1. TiRuNiSi2 (space group I-4m2, #119): PBEsol calculated band gap 0.00 eV
2. SnO2, sheet: HSE06 calculated band gap 4.38 eV
3. CuTaS3 (space group Pnma, #62): PBE calculated band gap 0.36 eV [expt.: optical gap 1.0 eV (roughly, at an unstated temperature, by diffuse reflectance, on a powder)]
4. HfMoSe2Te2, isolated sheet: HSEsol calculated band gap 0.00 eV